| Compound | Symmetry | Case | experiment | Method | GGA-PBEsol atomic volume [A^3/atom] | PBEsol formation energy [eV/atom] |
|---|---|---|---|---|---|---|
| hexagonal BaAu2 | P6/mmm | compare: mixture | volume = 27.44 Å³/atom (diffraction) | PBEsol | 27.17 | -0.679 |